Calculated properties

formula, symmetry, system, functional, remark, result, expt.
SnB2ZrS3O3, P1, -, r²SCAN+rVV10, -, electron band mass 1.38 m₀, -
BaAl2S4, I422, -, PET-OMAD-S (machine-learned potential), -, atomic volume 25 Å3/atom, -
hexagonal close-packed Ir, -, "biaxial ε∥ = +3.6%, (11-20) plane", optB88-vdW, -, electronic DOS in a window of about ±0.2 eV centered on the Fermi energy 1.384 states/eV per atom; ⟨vF⟩ 4.794 10⁵ m/s; E(ε) − E(0) 67.96 meV atom⁻¹; average in-plane stress (tensile positive) 19.35 GPa, -
ScAlF6, Fm-3m, -, LDA, -, calculated Eg 6.9 eV, -
KHSe, I4mm, -, r²SCAN+rVV10, -, orientationally averaged effective hole mass (harmonic average) 0.971 m₀, -
rock salt SrO, -, +2.25% strain applied along the [001] axis, PET-OMat-S (machine-learned potential), -, atomic volume 18 Å3/atom, unstrained SrO (Fm-3m): volume = 14.99 Å³/atom (diffraction)
intermetallic CaYCuAl, F-43m, same cell size and shape as CaYCuGa, HSE06, without LO-TO splitting, highest optical phonon frequency at Γ 253 cm^-1, -
intermetallic BaPdAgGa, R3m, -, PBEsol, -, atomic volume 24 Å3/atom, -
silver mercury aluminum telluride AgHgAlTe3, Cm, -, r²SCAN, -, electron band mass 0.08 m₀, -
intermetallic NbPt3, Pm-3m, same cell size and shape as NbCo3, r²SCAN, -, softest optical mode frequency at q = 0 (negative if unstable) 204.9 cm^-1, -
magnesium lead sulfide Mg2PbS3, P-3m1, -, PBEsol, -, "softest optical mode frequency at q = 0 (negative if unstable) 72.96 cm^-1; lattice thermal conductivity at room temperature, averaged over x, y and z 2.496 W/m·K; κ_lat ⊥ c at room temperature 2.627 W/m·K; c-axis phonon thermal conductivity κph at room temperature 2.232 W/m·K; κl,avg (300 K, no isotope scattering) 2.513 W/m·K", -
intermetallic HfPtPd2, P4/mmm, -, PET-OMAD-S (machine-learned potential), -, atomic volume 16 Å3/atom, -